Compound & Space group & System & measured & Functional & Remark & Result \\
\hline
PtPb2 & I4/mcm & - & - & DFT (r2SCAN) & - & volume 23.8 A^3/atom \\
beta-copper(I) chloride & - & - & CuCl (F-43m): band gap 3.4 eV (0 K) & DFT (PBE) & - & computed direct band gap 0.564 eV \\
ordered AlP0.5As0.5 & #160 & +0.5% equibiaxial strain in (0001) & - & rSCAN & - & volume 21.8 A^3/atom \\
SbNbCl8 & #12 & - & - & DFT (LDA) & - & density of states within about 0.2 eV of the Fermi energy 0.217 states/eV per atom \\
InMo & Pm-3m & - & - & DFT (r2SCAN) & - & N(E_F) 0.895 states/eV per atom; mean carrier speed at the Fermi energy 5.063 10⁵ m/s \\
fluorite cadmium fluoride & #225 & - & electron mass 0.4 m_e & DFT (PBE) & - & average electron effective mass 0.38 m₀ \\
Al3Ir2Mn3 & #187 & - & - & DFT (PBE) & - & density of states within about 0.2 eV of the Fermi energy 0.599 states/eV per atom; DOS spin polarization near E_F -30.27 %; largest atomic spin magnetic moment 3.306 μB \\
Cd2Ge2N3Cl3 & #146 & - & - & DFT (r2SCAN) & - & enthalpy of formation -0.31 eV per atom \\
LaLuAl2O6 & R32 & - & - & DFT (PBEsol) & - & computed direct band gap 4.823 eV \\
K3NaCu4Mo4N8 & I-4m2 & - & - & DFT (r2SCAN) & - & computed energy band gap 0.00 eV \\
ordered Hf0.5Ti0.5O2 & #26 & +1.5% equibiaxial strain in (100) & - & hybrid DFT (HSE06) & - & computed direct band gap 4.631 eV \\
ordered Sn0.5Si0.5O2 & #31 & +2.4% equibiaxial strain in (001) & - & HSE06@PBE & - & computed energy band gap 3.17 eV \\
gallium(II) sulfide (GaS) & #160 & +1.2% strain applied along the [0001] axis & unstrained GaS (P63/mmc): volume 21.57 Å³/atom (diffraction) & PBEsol+D3(BJ) & - & volume 20.7 A^3/atom \\
Y3TiO6 & P-62m & +2% biaxial strain in the (0001) plane, other dimensions held & - & DFT (r2SCAN) & - & density of states within about 0.2 eV of the Fermi energy 0.399 states/eV per atom; DOS spin polarization near E_F 79.74 %; largest atomic spin magnetic moment 0.667 μB; average in-plane stress (tensile positive) 4.264 GPa \\
W3TaSi8 & #71 & - & - & SCAN & doubtful: it includes the strain energy of another functional's geometry & enthalpy of formation -0.27 eV per atom \\
GaSrSiH & #156 & - & - & PET-OMAD-S (machine-learned potential) & - & softest optical mode frequency at q = 0 (negative if unstable) 129.2 cm⁻¹ \\
GeZr2O6 & #5 & - & - & DFT (PBEsol) & - & crystal density 3.786 g cm⁻³; mean NN distance 1.834 Å; unit cell dimension a 9.435 Å; cell length b 6.165 Å; lattice constant c 5.550 Å; conventional unit cell angle β 107.5 deg \\
Chevrel-phase Mo6LiSe8 & #148 & -3% equibiaxial strain in (0001) & - & DFT (PBEsol) & - & volume 18.9 A^3/atom \\
chalcopyrite zinc germanium arsenide & - & - & volume 22.40 Å³/atom (diffraction) & BLYP & - & volume 25.5 A^3/atom \\
SrHfO3 & P4/mbm & +1.5% uniaxial strain along [110] & SrHfO3 (Pnma): band gap 6.1 eV (film, spectroscopic ellipsometry) & HSE06@PBE & - & computed direct band gap 5.690 eV \\
titanium aluminum carbide 312 (Ti3AlC2) & #194 & - & - & PET-OMAD-S (machine-learned potential) & - & volume 12.4 A^3/atom \\
8H-silicon carbide & - & -1% strain applied along the [1-100] axis & unstrained SiC (8-layer polytype, P63mc): volume 10.34 Å³/atom (diffraction) & PET-OMAD-S (machine-learned potential) & - & volume 10.3 A^3/atom \\
AgScV2O6 & P4/mmm & - & - & DFT (PBEsol) & doubtful & magnetization M 0.16 μB per atom \\
NiPtMn2Sb2 & #189 & - & - & DFT (PBE) & - & magnetization M 1.19 μB per atom \\
ordered In0.5Ga0.5Se & - & two-dimensional crystal, isotropic in-plane strain of +1% & - & hybrid DFT (HSE06) & doubtful & electron affinity 4.11 eV \\
Ta3Zr2HfN6 & #25 & +0.5% equibiaxial strain in (010) & - & DFT (PBE) & - & computed energy band gap 0.00 eV \\
Sc2PCl3 & #123 & -1.5% strain applied along the [110] axis & - & PW91 & - & volume 22.7 A^3/atom \\
2H-vanadium diselenide & - & - & - & r2SCAN+rVV10 & - & magnetization M 0.33 μB per atom \\
Hf2BiNaO6 & #225 & - & - & SevenNet-l3i5 (machine-learned potential) & - & VRH shear modulus G 74.66 GPa; polycrystalline Young's modulus (Hill) 195.2 GPa; elastic stiffness constant C11 335.6 GPa; elastic stiffness constant C12 85.83 GPa; elastic stiffness constant C44 52.21 GPa; Hill-averaged Poisson ratio 0.307 \\
SrLi4N2 & #141 & -1.5% equibiaxial strain in (001) & - & PET-MAD-S 1.6+D3(BJ) (machine-learned potential) & - & energy relative to the unstrained structure 2.534 meV per atom; average in-plane stress (tensile positive) -2.029 GPa \\
orthorhombic bismuth trifluoride & - & +2% equibiaxial strain in (001) & - & PET-OMAD-S+D3(BJ) (machine-learned potential) & - & energy relative to the unstrained structure 4.814 meV per atom; average in-plane stress (tensile positive) 2.884 GPa \\
AlLuSc2O6 & #187 & P = 16 GPa & - & DFT (LDA) & - & unit cell dimension a 3.326 Å; lattice constant c 11.24 Å; crystal density 5.981 g cm⁻³; mean NN distance 1.946 Å; average Lu-site bond length (5 nearest neighbors) 2.001 Å \\